When GaYN2 [P-4m2] is calculated with DFT (PBEsol), the elastic Debye temperature is 340.7 K. We ran DFT (PBE) on tetragonal yttrium orthotantalate [No. 141] and found that its elastic Debye temperature is 341.7 K. When Ca2Pd2Cd [Immm] is calculated with DFT (PBEsol), the elastic Debye temperature is 248.5 K. We ran DFT (PBEsol) on rhombohedral magnesium germanium nitride [No. 166] and found that its elastic Debye temperature is 819.6 K. When orthorhombic Mg3Li5 [No. 65] is calculated with PET-OMAD-S (machine-learned potential), the elastic Debye temperature is 394.4 K. When TiW2Al [P4/mmm] is calculated with DFT (PBEsol), the elastic Debye temperature is 359.0 K. When trigonal AlCuNi [No. 156] is calculated with DFT (PBEsol), the elastic Debye temperature is 427.3 K. When wurtzite zinc telluride [No. 186] (at a pressure of 3 GPa) is calculated with DFT (PBEsol), the elastic Debye temperature is 221.3 K. Experiment gives ZnTe (F-43m) at ambient pressure a Debye temperature of 223 K. When orthorhombic Al6WNb [No. 65] is calculated with DFT (r2SCAN), the elastic Debye temperature is 551.3 K. We ran DFT-LDA on rhombohedral Al2AsP [No. 166] and found that its elastic Debye temperature is 459.2 K. When tetragonal InRbTe2 [No. 140] is calculated with DFT (PBEsol), the elastic Debye temperature is 142.2 K. When trigonal Ga3P2As [No. 156] is calculated with DFT (PBEsol), the elastic Debye temperature is 395.2 K. When tetragonal TaZrC2 [No. 123] is calculated with DFT (PBEsol), the elastic Debye temperature is 651.3 K. When trigonal BeCdSSe [No. 156] is calculated with DFT (PBEsol), the elastic Debye temperature is 290.8 K. When tetragonal Rb2BrF [No. 123] is calculated with DFT (PBEsol), the elastic Debye temperature is 166.6 K. When trigonal AlGa2P3 [No. 156] is calculated with DFT (PBEsol), the elastic Debye temperature is 457.9 K. We ran DFT (PBEsol) on rhombohedral Ga2NP [No. 160] and found that its elastic Debye temperature is 451.8 K. When α-gallium sesquioxide [No. 167] is calculated with DFT (PBEsol), the elastic Debye temperature is 600.8 K. In the lab, Ga2O3 (C2/m) shows a Debye temperature of 738 K. When HfTiC2 [P4/mmm] is calculated with DFT (PBEsol), the elastic Debye temperature is 657.1 K. We ran DFT (PBEsol) on tetragonal Al2InN2As [No. 119] and found that its elastic Debye temperature is 422.9 K. When tetragonal GaAlCdS4 [No. 82] is calculated with PET-OMAD-S (machine-learned potential), the elastic Debye temperature is 298.7 K. We ran DFT (PBEsol) on tetragonal TiSiC2 [No. 115] and found that its elastic Debye temperature is 591.4 K. When orthorhombic Al6WTi [No. 65] is calculated with DFT (PBEsol), the elastic Debye temperature is 586.6 K. When cubic TiY3N4 [No. 221] is calculated with DFT (PBE), the elastic Debye temperature is 666.7 K. We ran DFT (PBEsol) on wurtzite BP [P63mc] and found that its elastic Debye temperature is 1066 K. Experiment gives BP (F-43m) a Debye temperature of 985 K. When tetragonal Al2CuRh [No. 123] is calculated with DFT (PBEsol), the elastic Debye temperature is 456.7 K. We ran DFT (r2SCAN) on hexagonal Al2RhTi [No. 187] and found that its elastic Debye temperature is 498.7 K. When rutile-type silicon(IV) oxide is calculated with DFT (PBEsol), the elastic Debye temperature is 1170 K. When it is measured, the Debye temperature is 1183 K (single crystal, from elastic constants, mean sound speed from measured single-crystal elastic constants). We ran DFT (PBEsol) on TiAl [P2/m] and found that its elastic Debye temperature is 528.0 K. When tetragonal AlCo2Ta [No. 123] is calculated with DFT (PBEsol), the elastic Debye temperature is 436.3 K. We ran DFT (PBEsol) on CuIr [P-3m1] and found that its elastic Debye temperature is 367.1 K. When tetragonal W2TaNb [No. 123] is calculated with DFT (PBEsol), the elastic Debye temperature is 299.2 K.